Computed values

formula  symmetry  case  method  remark  result  measured
GaSb4P2As3  Imm2  -  DFT (r2SCAN)  without LO-TO splitting  ω_max(Γ) 330 cm-1  -
Al₅N₂P₃  #160  -2.4% uniaxial strain along [11-20]  hybrid DFT (HSE06)  -  mean atomic volume 15.9 Å³ per atom  -
zinc chromium fluoride (ZnCrF₆)  #148  -1.2% uniaxial strain along [0001]  DFT (r2SCAN)  -  max. atomic spin moment m_s 1.731 Bohr magnetons; strain energy per atom 0.377 meV per atom; uniaxial stress (tension positive) -0.832 GPa  -
Ti₃Pt intermetallic  #223  +3% shear strain between [001] and [110]  DFT (PBEsol)  -  lowest zone-center optical phonon frequency (negative if imaginary) 115.3 cm-1  -
α-PbO  -  +3% biaxial strain in the (110) plane, other dimensions held  r2SCAN+rVV10  -  lowest zone-center optical phonon frequency (negative if imaginary) 79.88 cm-1  -
VW intermetallic  #164  3 + 3 superlattice  HSE12s+SOC  -  mean density of states in a window of roughly ±0.4 eV centred on E_F 0.777 states/eV per atom  -
Ag4SnIn  P4/mmm  -  PET-OMat-S (machine-learned potential)  without LO-TO splitting  ω_max(Γ) 129 cm-1  -
hexagonal GaP  -  +3% biaxial strain in the (11-20) plane, other dimensions held  MS2  -  computed minimum direct band gap 1.722 eV  GaP (P63mc): band gap = 2.19 eV (nanostructure, film, 10 K, photoluminescence excitation)
LiAg2La3O6  C2/m  -  MACE-MPA-0 (machine-learned potential)  -  shear modulus (VRH average) 25.75 GPa; polycrystalline Young's modulus (Hill) 70.08 GPa; ν_VRH 0.361; polycrystalline longitudinal sound velocity 4.757 km/s; shear sound speed (polycrystalline) 2.221 km/s; Debye temperature from elastic constants 276.6 K  -
CsTl2I3  P-3m1  on the lattice of CsK2I3  hybrid DFT (HSE06)  -  computed electronic band gap 3.44 eV  -
ordered Zr₃ZnAl₀.₅In₁.₅  #107  on the lattice of Ti6Zn2AlIn3  hybrid DFT (HSE06)  -  mean density of states in a window of roughly ±0.4 eV centred on E_F 0.474 states/eV per atom  -
MoTiSiGe3  C2  -  PET-MAD-S 1.6 (machine-learned potential)  -  lowest zone-center optical phonon frequency (negative if imaginary) 114.0 cm-1  -
Zr₃Sc₃Ru₂Pd₄ intermetallic  #139  -1.6% biaxial strain in the (110) plane  hybrid DFT (HSE06)  -  mean atomic volume 17.4 Å³ per atom  -
ordered Fe₂Pt₂Al₀.₅Ga₀.₅  #10  -  optB86b-vdW  doubtful: it includes the strain energy of another functional's geometry  ΔH_mix relative to Fe₂Pt₂Al (C2/m) and Fe₂Pt₂Ga (C2/m) -1.301 meV per atom  -
yttrium nickel silicide (YNiSi₂)  #166  -  DFT (PBEsol)  -  E_f -0.86 eV/atom  -
CaPd3B  P4mm  +1.5% shear strain between [001] and [110]  DFT (PBEsol)  -  lowest zone-center optical phonon frequency (negative if imaginary) 114.3 cm-1  -